compound	space group	system	method	remark	result	experimental value
CoAlSn	I4mm	-	DFT-LDA	-	density of states within about 0.2 eV of the Fermi level 0.467 states/eV per atom; mean Fermi velocity 5.044 10⁵ m/s	-
Co3RuNi4Si4	P-1	-	HSE06 hybrid DFT	-	calculated band gap 0.0 eV	-
NaBiW2Se8	C2/m	-	sX-LDA	-	calculated smallest direct gap 0.300 eV	-
Pt5Ag	P4/mmm	(100)-plane biaxial strain: -0.8%	HLE17	-	density of states within about 0.2 eV of the Fermi level 1.400 states/eV per atom	-
BaScB2O6	R-3	under uniaxial strain of +2% in the [1-100] direction	GGA-PBEsol	-	density of states within about 0.2 eV of the Fermi level 0.556 states/eV per atom; energy relative to the unstrained cell 1.860 meV/atom; uniaxial stress, positive in tension 2.458 GPa	-
ZrPt7	Fm-3m	under uniaxial strain of -3% in the [111] direction	GGA-PBEsol	-	density of states within about 0.2 eV of the Fermi level 0.963 states/eV per atom; energy relative to the unstrained cell 12.78 meV/atom; uniaxial stress, positive in tension -8.846 GPa	-
WSnO4	Pnna	-	HSE06 hybrid DFT	-	lattice constant a 5.636 Å; lattice constant b 11.73 Å; lattice constant c 5.028 Å; density 7.323 g/cm³; mean distance to the nearest neighbour 1.890 Å; shortest distance from W to its first shell of neighbours 1.794 Å	a = 5.627, b = 11.649, c = 4.997 Å (diffraction, on the paper's own axes)
ZrMn6GaGe5	P-6m2	-	vdW-DF-cx	-	density of states within about 0.4 eV of the Fermi level 0.646 states/eV per atom; spin polarisation near the Fermi level 24.75 %; largest spin moment on one atom 1.973 μB	-
Co4P6N12O	I-43m	-	r2SCAN meta-GGA	not the ground state	largest spin moment on one atom 2.616 μB	-
Au2ZnSiSe4	Pmn21	under uniaxial strain of -3% in the [001] direction	GGA-PBEsol	-	electron effective mass 0.22 electron masses	-
Ca2AlGaSn2H2	P3m1	-	r2SCAN meta-GGA	-	hole mass (harmonic mean over directions) 0.131 m_e	-
TiRu2Al5	P2/m	same cell size and shape as TiNi2Al5	rMS-RPBEl	-	density of states within about 0.2 eV of the Fermi level 0.690 states/eV per atom	-
MnPt2PdCo2	P4mm	-	rVV10	-	lowest optical phonon at the zone centre (negative if imaginary) 67.33 cm⁻¹	-
Na2CN2	C2/m	-	r2SCAN meta-GGA	-	electron effective mass 0.69 electron masses	-
In4AlP4Sb	R3m	under uniaxial strain of +0.5% in the [0001] direction	GGA-PBEsol	-	volume 26 Å³ per atom	-
Cu3AgGa5	I-4m2	-	PET-OMAD-S (machine-learned potential)	-	bulk modulus 87 GPa	-